| Crystal | Symmetry | System | experiment | Theory | Remark | Result |
|---|---|---|---|---|---|---|
| (100) orthorhombic perovskite BaZrS₃ surface | - | 10.8 Å film | - | AM05 | doubtful: it includes the strain energy of another functional's geometry | surface formation energy 0.55 J/m^2 |
| Hg3ZnSe2S2 | Pm | - | - | GGA-PBEsol | - | average nearest-neighbor distance around S (CN = 4) 2.523 Å |
| InGaN2 | Cm | - | - | r2SCAN+D3(BJ) | doubtful: it includes the strain energy of another functional's geometry | formation enthalpy -0.36 eV per atom |
| LiAlS2 | P3m1 | Pb substituting for Al, 1 in 9 | - | GGA-PBEsol | - | substitution energy E_sub 2.04 eV |
| beta-ZrNI | - | neutral N vacancy, 24-atom cell, from the pure elements | - | r²SCAN | doubtful: it includes the strain energy of another functional's geometry | formation enthalpy 3.41 eV |
| YSc4AlN6 | Pm | - | - | PET-MAD-S 1.6+D3(BJ) (machine-learned potential) | - | Voigt–Reuss–Hill shear modulus 141.7 GPa; Young's modulus (Voigt–Reuss–Hill average) 336.6 GPa; highest zone-center phonon frequency of the computed cell 708.2 cm⁻¹; YSc₅N₆–YAl₅N₆ mixing energy (P2/m endmembers as reference) 52.44 meV atom⁻¹; Poisson's ratio (Voigt–Reuss–Hill average) 0.188; speed of sound (longitudinal, polycrystalline) 8.913 km/s |
| cubic TiS2 | Fd-3m | - | TiS2 (P-3m1): formation enthalpy = -426.9 kJ/mol (powder, combustion calorimetry) | GGA-PBE | - | formation enthalpy -1.27 eV per atom |
| rhombohedral ScSnSbTe₄ | R3m | - | - | rev-vdW-DF2 | - | volume 31.4 Å3/atom |
| Zr4CN3 | C2/m | (010) surface, 8.1 Å film | - | GGA-PBEsol | - | average nearest-neighbor distance ⟨dNN⟩ 2.183 Å; geometric slab thickness excluding atomic radii 6.499 Å; min. internuclear distance 2.137 Å |
| rhombohedral Y₂ScGaN₄ | R3m | Cd-for-Ga substitution, 1 in 4 | - | GGA-PBE | - | calculated largest spacing between adjacent energy levels near the Fermi level 0.708 eV; calculated ε(lowest unoccupied) − ε(highest occupied) 0.000 eV |
| hexagonal MoN | P6₃/mmc | neutral Mo vacancy (site 2 of 2), 32-atom cell, Mo-rich | - | GGA-PBE | doubtful: it includes the strain energy of another functional's geometry | formation enthalpy -0.36 eV |
| (112̄0) rhombohedral Al₂O₃ surface | R3m | 4.5 Å film | Al2O3 (phase not stated): electron affinity = 1.92 eV | GGA-PBEsol | - | E_vac − E_CBM 3.52 eV |